Calculated properties

PBE predicts that orthorhombic ordered Ge0.5Si0.5O2 (Cmmm) (-1% uniaxial strain along [100]) has a low-frequency dielectric constant of 13.1.

LDA predicts that trigonal ordered Si0.5Ge0.5 (P3m1) (+3.6% uniaxial strain along [11-20]) has a strain-induced change in total energy of 12.35 meV atom⁻¹ and a σ (uniaxial, tension positive) of 5.021 GPa.

GFN1-xTB (tight binding) gives rock-salt PbTe (Fm-3m) (-1% biaxial strain in the (001) plane) a strain-induced change in total energy of 5.978 meV atom⁻¹ and a mean in-plane normal stress in the tension-positive convention of -3.228 GPa.

rVV10 gives trigonal Lu2Ge2O5 (P-3m1) a lowest ω_opt(Γ) (< 0 if imaginary) of -174.5 1/cm.

LDA predicts that an ultrathin sheet of Al4N3Cl3 (on the lattice of Ga4N3Cl3) has a harmonic average of the effective mass of holes over crystal directions of 2.093 mₑ.

PBE gives monoclinic ordered Sn0.5Ge0.5S (Cm) a calculated electronic band gap of 0.28 eV.

PBE gives LaBiGa2O6 (P-3m1) (remark: without LO-TO splitting) a maximum zone-center phonon frequency (no LO-TO splitting) of 691 1/cm.

PBE predicts that monoclinic Ta2TiCN2 (Cm) has a density of electronic states g(E) within roughly 0.4 eV on either side of the Fermi level of 0.391 states/eV per atom.

PBEsol predicts that tetragonal GST-124 (I-4m2) (at 2 GPa) has a mean atomic volume of 29.5 Å³/atom.

r²SCAN gives cubic caesium lead triiodide (Pm-3m) an electron band mass of 0.18 mₑ.

PBEsol gives perovskite caesium cadmium fluoride (+1% biaxial strain in the (111) plane) a mean atomic volume of 17.9 Å³/atom.

PBE+U predicts that cubic PbNi3Ti4O12 (Im-3) has a mean atomic volume of 10.7 Å³/atom.

PET-OMat-S (machine-learned potential) predicts that VCo2Pb (Fm-3m) has a shear modulus (VRH average) of 33.80 GPa, a Hill-averaged Young's modulus of 94.01 GPa, a c11 of 163.3 GPa, a c12 of 133.2 GPa, a c44 of 57.69 GPa and a Hill-averaged Poisson ratio of 0.391.

HSE06 gives trigonal CdMnTe2 (P3m1) (at 1.5 GPa) a magnetic moment per atom of 1.25 μB/atom.

PW91 gives hexagonal W3Ru3AlSi2 (P-62m) (at 8 GPa) a calculated electronic band gap of 0.00 eV.

PBEsol predicts that cubic thorium dodecaboride (Fm-3m) (at 5 GPa) has a lowest ω_opt(Γ) (< 0 if imaginary) of 260.2 1/cm.

Measurements on unstrained MgO (Fm-3m) find a band gap of 7.8 eV (direct). PBEsol predicts that rhombohedral magnesium monoxide (R-3m) (+1% biaxial strain in the (0001) plane) has a calculated electronic band gap of 3.80 eV.

LDA predicts that In4SbP3 (P-43m) (+0.8% biaxial strain in the (001) plane) has a density ρ of 5.170 g cm⁻³, a mean NN distance of 2.581 angstrom, a min. Sb–1NN distance of 2.724 angstrom, a longest Sb–neighbour distance in the first coordination sphere of 2.724 angstrom and a strain perpendicular to the (001) plane of -0.939 %.

MS2 predicts that monoclinic WMoGeSi3 (Cm) (+4.5% uniaxial strain along [100]) has a density of electronic states g(E) within roughly 0.2 eV on either side of the Fermi level of 0.164 states/eV per atom.

When Zr (P63/mmc) is measured, the band gap is 0 eV (a metal, no gap). optB88-vdW gives α-Zr (P63/mmc) a calculated electronic band gap of 0.00 eV.

When GeS0.5Se0.5 (alloy, Pnma) is measured, the band gap is 1.28 eV (optical absorption). LDA gives orthorhombic ordered GeS0.5Se0.5 (Pmn21) a calculated electronic band gap of 0.41 eV.

PBE+U gives NaCrO2 (C2/m) (-3% biaxial strain in the (001) plane) a magnetic moment per atom of 0.00 μB/atom.

PBE gives an ultrathin sheet of ordered Bi2S1.5Te1.5 a calculated electronic band gap of 0.48 eV.

LDA predicts that MoCoAl10 (R-3) has a mean atomic volume of 14.3 Å³/atom.

GW (G₀W₀@PBE) predicts that antifluorite dilithium sulfide (Fm-3m) (+2% biaxial strain in the (001) plane, other dimensions held) has a calculated smallest valence-to-conduction band gap at the same k-point of 5.821 eV.

HSE03 predicts that monoclinic TiV3O8 (C2/m) (+1.5% shear strain between [100] and [010]) has a highest spin magnetic moment among all atomic sites of 0.823 Bohr magnetons.

PBEsol gives orthorhombic HfSnGe2O8 (Cmm2) (+2.25% biaxial strain in the (001) plane, other dimensions held) a lowest ω_opt(Γ) (< 0 if imaginary) of 102.0 1/cm, an average electronic part of the relative permittivity of 4.780 and a static refractive index n(0) averaged over directions of 2.186.

PBE predicts that tetragonal SnSi2Ge3 (I-4m2) has a c44 of 53.20 GPa.

HSE06@PBE predicts that an ultrathin sheet of gallium monotelluride (+4% uniaxial strain in its plane, at right angles to a shortest lattice vector, other dimensions held) has a CBM depth below vacuum of 3.23 eV.

PBEsol predicts that trigonal HfGe2SiO8 (P3) has a harmonic average of the effective mass of holes over crystal directions of 2.574 mₑ.

In experiments on unstrained SnS2 (CdI2 type (C6), P-3m1), the smallest direct gap is 2.88 eV (direct transition, optical absorption). GW (G₀W₀@PBE) predicts that 4H-SnS2 (P63mc) (+0.8% biaxial strain in the (0001) plane) has a calculated smallest valence-to-conduction band gap at the same k-point of 2.215 eV.

MS2 gives K2TlIn (F-43m) (remark: doubtful: it includes the strain energy of another functional's geometry) a ΔE_f of -0.05 eV per atom.